r2SCAN meta-GGA run on SmPdP [P63/mmc] (remark: 4f moments left out) finished: net magnetic moment = 0.0 μB per atom
GGA-PBE run on LaNiBi [P63/mmc] finished: volume = 25 Å³ per atom
r2SCAN meta-GGA run on Pd6Ge2P [Pnma] finished: formation energy = -0.5 eV per atom
HSE06 hybrid DFT run on B-vanadium pentoxide finished: calculated band gap = 2.6 eV [experiment: V2O5 (orthorhombic alpha-V2O5, Pmmn): optical gap = 2.47 eV (powder, UV-Vis absorption)]
r2SCAN meta-GGA run on CeCo2Si2 [I4/mmm] finished: net magnetic moment = 0.1 μB per atom
r2SCAN+rVV10 run on CsAu3S2 [P-3m1] finished: volume = 28 Å³ per atom [experiment: volume = 28.11 Å³/atom (diffraction)]
r2SCAN meta-GGA run on LiGa2Te4 [P-3m1] finished: density = 5.13 g/cm³, energy above competing phases = 102 meV/atom, cohesive energy = 2.80 eV/atom, states at Fermi level = 0.42 per eV per atom
r2SCAN meta-GGA run on YbNiGe [Pnma] finished: formation energy = -0.7 eV per atom
QSGW with the vertex run on LiTlO2 [R-3m] finished: band gap by QSGW with the vertex = 2.81 eV, least direct gap by QSGW with the vertex = 2.97 eV
r2SCAN+rVV10 run on Na2GeS3 [Cmc21] finished: density = 2.42 g/cm³, energy above competing phases = 32 meV/atom, cohesive energy = 3.56 eV/atom [experiment: Na2GeS3 (monoclinic, P21/c): density = 2.51 g/cm³]
r2SCAN meta-GGA run on Ni9Sn2Te2 [I4mm] finished: net magnetic moment = 0.0 μB per atom
r2SCAN+rVV10 run on Ni6InTe2 [I4mm] finished: volume = 15 Å³ per atom